Simulation summary

* Ba<sub>2</sub>OTe (I-42d): r2SCANh computed band gap 3.27 eV; vs experimental value: Ba2OTe (P4/nmm): band gap 2.93 eV (single crystal, optical absorption edge)